Calculated properties

## cubic MnAu (Pm$\bar{3}$m), -0.5% axial strain in the [001] direction
LDA results
density of states within about 0.4 eV of the Fermi level: 0.643 states/eV per atom
largest spin moment on one atom: 3.478 μB
energy relative to the unstrained cell: 0.017 meV/atom
uniaxial stress, positive in tension: -0.055 GPa
lab value: unstrained MnAu (distorted CsCl type, P4/mmm): ordered moment = 3.5 μB (for Mn)

## TaSnSe4 (P2/m)
rev-vdW-DF2 results
formation energy: -0.54 eV per atom

## CaBaHfZrO6 (Pm), +2% uniaxial strain along [100]
r2SCAN results
calculated smallest direct gap: 4.318 eV

## orthorhombic Pb$_{3}$S$_{2}$Te (Cmmm)
PBE results
remark: doubtful: it includes the strain energy of another functional's geometry
formation energy: -0.40 eV per atom

## CaCO3 (Ama2), at 2.5 GPa
HSE06@PBE results
calculated band gap: 6.66 eV

## rhombohedral GaP (R$\bar{3}$m)
PBE+D3 results
remark: doubtful: it includes the strain energy of another functional's geometry
formation energy: -0.33 eV per atom
lab value: GaP (cubic, F-43m): formation enthalpy = -102 kJ/mol

## tetragonal KLaTi$_{2}$O$_{6}$ (P4/mmm)
optB88-vdW results
volume: 12.1 Å³ per atom

## monoclinic MgZn$_{4}$O$_{5}$ (C2/m), biaxial ε$_{∥}$ = -1.5%, (001) plane
r2SCAN results
energy relative to the unstrained cell: 4.182 meV/atom
mean in-plane stress, positive in tension: -4.753 GPa

## Lu2S3 (R-3c)
TPSS results
remark: doubtful: the result may have an error that comes from the set-up or the analysis
electron effective mass: 0.83 electron masses

## trigonal VSn$_{3}$S$_{7}$Se (P3m1)
PBE+D3(BJ) results
volume: 21.7 Å³ per atom

## rhombohedral Hf$_{2}$Zr$_{3}$O$_{10}$ (R$\bar{3}$m), biaxial ε$_{∥}$ = +2%, (0001) plane
RPBE results
electron effective mass: 0.90 electron masses

## orthorhombic W$_{2}$S$_{3}$Se (Pmm2), +1% axial strain in the [001] direction
PET-OMAD-S+D3(BJ) (machine-learned potential) results
energy relative to the unstrained cell: 1.112 meV/atom
uniaxial stress, positive in tension: 2.154 GPa

## rhombohedral CdAl$_{4}$ (R$\bar{3}$m), +2% [11$\bar{2}$0] uniaxial strain, lateral dimensions fixed
SevenNet-l3i5 (machine-learned potential) results
energy relative to the unstrained cell: 2.146 meV/atom
uniaxial stress, positive in tension: 1.807 GPa

## orthorhombic PbTiS$_{3}$ (Amm2)
MACE-MPA-0 (machine-learned potential) results
volume: 23.2 Å³ per atom

## monoclinic HfTi$_{2}$NiSi$_{4}$ (Pm)
PBEsol results
shortest distance from Ti to its first shell of neighbours: 2.511 Å
longest distance from Ti to its first shell of neighbours: 2.950 Å

## tetragonal V$_{5}$B$_{2}$Si (I4/mcm), biaxial ε$_{∥}$ = +1.6%, (100) plane
PBEsol results
volume: 11.2 Å³ per atom
lab value: unstrained V5B2Si (I4/mcm): volume = 11.38 Å³/atom (diffraction)

## CrMnSe2 (P-3m1)
LDA results
remark: not the ground state
spin polarisation near the Fermi level: -10.91 %

## Sn3SiC4 (P-43m)
PW91 results
hole mass (harmonic mean over directions): 0.506 m_e

## rhombohedral PbMgSSe (R3m)
r2SCAN+rVV10 results
volume: 27.1 Å³ per atom

## orthorhombic Cu$_{2}$FeSnSe$_{4}$ (Fmm2), -2.4% biaxial strain parallel to (100), zero out-of-plane strain
PBE results
mean distance to the nearest neighbour: 2.410 Å
shortest distance from Se to its first shell of neighbours: 2.374 Å
longest distance from Se to its first shell of neighbours: 2.639 Å

## ScCu2InO4 (P-3m1)
LDA results
calculated smallest direct gap: 0.891 eV

## HfTi3Si4 (Pmn21), -1.5% biaxial strain in the (001) plane, other dimensions held
PBEsol results
calculated band gap: 0.00 eV

## SnO, freestanding sheet
PBE results
calculated band gap: 3.03 eV

## hexagonal Ga$_{2}$AlSb$_{3}$ (P6$_{3}$mc)
PBE+D4 results
energy relative to the P3m1 order with 17% unlike pairs: 1.341 meV/atom

## monoclinic HfPtS$_{4}$ (P2/m), +2% biaxial strain parallel to (100), zero out-of-plane strain
PBE0@PBE results
calculated band gap: 1.86 eV

## CsCl-type LiHg
MACE-MPA-0 (machine-learned potential) results
shear modulus (Hill average): 17.99 GPa
Young's modulus (Hill average): 44.74 GPa
elastic constant C11: 42.01 GPa
elastic constant C12: 22.59 GPa
elastic constant C44: 27.16 GPa
Poisson's ratio (Hill average): 0.243

## triclinic Si$_{3}$GeN$_{4}$SeO (P1), biaxial ε$_{∥}$ = -0.75%, (100) plane
revTPSS results
remark: doubtful
hole mass (harmonic mean over directions): 1.607 m_e

## tetragonal Ba$_{2}$SnTiO$_{6}$ (P4/mmm)
rigid-ion Morse (force field) results
lowest optical phonon at the zone centre (negative if imaginary): 108.4 cm⁻¹

## tetragonal Si$_{2}$C$_{3}$ (I$\bar{4}$m2)
r2SCAN results
hole mass (harmonic mean over directions): 0.565 m_e

## 21R-SiC
r2SCAN results
hole mass (harmonic mean over directions): 0.606 m_e
lab value: SiC (phase not stated): hole mass = 1 m_e

## tetragonal GaAlP$_{2}$ (P$\bar{4}$m2)
PBE results
lowest optical phonon at the zone centre (negative if imaginary): 93.09 cm⁻¹

## orthorhombic FePd$_{2}$Pt (Pmmm)
LAK results
density of states within about 0.2 eV of the Fermi level: 0.656 states/eV per atom
mean Fermi velocity: 4.258 10⁵ m/s
spin polarisation near the Fermi level: -56.23 %
largest spin moment on one atom: 3.425 μB